Calculated properties

Within DFT-r2SCAN, BaP₂O₆ (C2/c) is found to have a first-shell ⟨d⟩ at the P site of 1.653 Å.
Within r2SCAN+rVV10, HfSn₂SiO₆ (R3) is found to have a directional harmonic mean hole mass ⟨1/mh*⟩⁻¹ of 0.460 m_0.
Within DFT-HSE06, CrRbSe₂ (R3̄m) (UUDD spin arrangement) is found to have a computed band-gap energy of 2.04 eV.
Ti2MoAl (P4/mmm) was studied in r2SCAN+SOC, where its computed band-gap energy equals 0.00 eV.
Ti6TlInN2 (P4/mmm) was studied in DFT-PBEsol (remark: doubtful: two programs disagree under PBEsol), where its absorption index k at 589 nm equals 3.024.
Within DFT-HSE06, In₃Pt₂ (P3̄m1) is found to have a compression modulus of 127 GPa.
Within PET-OMat-S (machine-learned potential), W₃ZrHf₂N₆ (P6̄2m) (remark: without LO-TO splitting) is found to have a top zone-centre optical mode of 577 cm⁻¹.
Within DFT-PBEsol, Fe₂NbB₄ (Immm) is found to have a net magnetization of 0.28 Bohr magnetons per atom.
Within DFT-r2SCAN, TaCo₂N₃ (C2/m) is found to have a mass density of 10.53 g/cm³, a mean nearest-neighbor separation of 2.046 Å, a lattice parameter a of 5.161 Å, a length of lattice vector b of 8.996 Å, a cell parameter along the c axis of 4.932 Å and a cell angle beta (conventional cell) of 110.1 degrees.
YMg₂AsO₆ (R3) (R3 site ordering, fraction of unlike pairs = 23%) was studied in DFT-HSE06, where its heat of formation equals -2.53 eV atom⁻¹.
Within HSE06+D3, AsCl3 (R-3) (remark: without LO-TO splitting) is found to have a top zone-centre optical mode of 412 cm⁻¹.
Within PBEsol+DMFT, Nb₄O₅ (P4₂/nmc) is found to have a maximum dynamically screened moment of a d shell in the paramagnetic state of 0.110 μ_B, a largest instantaneous d-shell magnetic moment of 1.576 μ_B and a mass enhancement m*/m of 1.143.
TiWPt2Al4 (Pmm2) was studied in PET-MAD-S 1.6 (machine-learned potential), where its heat of formation equals -0.53 eV atom⁻¹.
SnSiSe (P4/nmm) was studied in DFT-r2SCAN, where its lowest zone-centre optic mode frequency (negative when imaginary) equals -35.83 cm⁻¹.
GaCoSc₂Ge (C2/m) (uniaxially strained by -4.5% along [100], zero transverse strain) was studied in DFT-r2SCAN, where its mean nearest-neighbor separation equals 2.474 Å, its shortest Co nearest-neighbour distance equals 2.335 Å and its longest Co bond length in the first coordination shell equals 2.495 Å.
Within DFT-r2SCAN, Sr₃As₂ (Fdd2) (remark: doubtful) is found to have a directional harmonic mean hole mass ⟨1/mh*⟩⁻¹ of 1.652 m_0.
NbKO₃ (P4mm) ([110], [001] shear strain component = +5.4%) was studied in TPSS (remark: doubtful: the cells may differ in a second way, such as a distortion that only some of them made, so their differences needn't come from the stated change), where its conduction-band effective mass equals 0.55 m_0.
NiPt₄RuSi₄ (Amm2) (uniaxially strained by +1% along [100], zero transverse strain) was studied in WC, where its N(E) within ~0.2 eV of EF equals 0.490 states/eV per atom.
When C5H8O3 (C2/c) is measured, the volume is 8.71 Å³/atom (100 K, diffraction). Within rVV10, C₅H₈O₃ (C2/c) is found to have a V/N of 8.3 A^3/atom.
Na2TaNbO6 (R3) was studied in MACE-MPA-0 (machine-learned potential) (remark: without LO-TO splitting), where its top zone-centre optical mode equals 906 cm⁻¹.
In the lab, AgGaTe2 (I-42d) shows a band gap of 1.32 eV (chalcopyrite, direct). Within CAM-B3LYP, AgGaTe2 (I-42d) is found to have a computed smallest valence-to-conduction band gap at the same k-point of 3.447 eV.
Within DFT-HSE06, TaCoNiGa (F-43m) (remark: doubtful: a missing or small moment may come from starting with too little spin, or none) is found to have a heat of formation of -0.18 eV atom⁻¹.
Within DFT-r2SCAN, AlGa₂In₂Sb₅ (C222₁) (-0.5% isotropic strain within the (001) plane) is found to have a lattice parameter a of 6.279 Å, a length of lattice vector b of 31.44 Å, a cell parameter along the c axis of 6.336 Å, a mass density of 5.335 g/cm³, a mean nearest-neighbor separation of 2.699 Å and a shortest Al nearest-neighbour distance of 2.664 Å.
Ni₃Sb (I4/mmm) was studied in DFT-PBEsol (remark: without LO-TO splitting), where its top zone-centre optical mode equals 256 cm⁻¹.
AlCr₄N₃ (P6₃/mmc) was studied in DFT-PBEsol, where its net magnetization equals 0.78 Bohr magnetons per atom.
Within RS-DDH, C₂N₂Te₂ (P2₁2₁2₁) (under 4 GPa) is found to have a computed smallest valence-to-conduction band gap at the same k-point of 3.206 eV.
Bi₄ZnMgSe₈ (R3m) was studied in SOGGA (remark: doubtful: it includes the strain energy of another functional's geometry), where its heat of formation equals -0.39 eV atom⁻¹.
Al4W5 (I4/mmm) was studied in HISS, where its V/N equals 15.3 A^3/atom.
Within DFT-r2SCAN, Al₂CuCo (I4/mmm) (uniaxial strain ∥ [110]: +2%) is found to have an average transverse strain of -0.755 %.
Within DFT-r2SCAN, InCa₂ (Cmcm) (under 4.5 GPa) (remark: doubtful: the cell's symmetry or starting geometry may have kept it from a lower structure) is found to have a N(E) within ~0.2 eV of EF of 0.616 states/eV per atom.
C2H18CdN2O12S2 (P-1) (at 0.5 GPa) was studied in vdW-DF3-opt1, where its computed smallest valence-to-conduction band gap at the same k-point equals 4.723 eV.
C₂N₄O₄Te₃ (C2/c) (uniaxial strain ∥ [010]: -2.4%) was studied in HSE06+D3, where its computed smallest valence-to-conduction band gap at the same k-point equals 1.264 eV, its elastic strain energy equals 1.923 meV atom⁻¹ and its uniaxial stress σ (positive in tension) equals -1.132 GPa.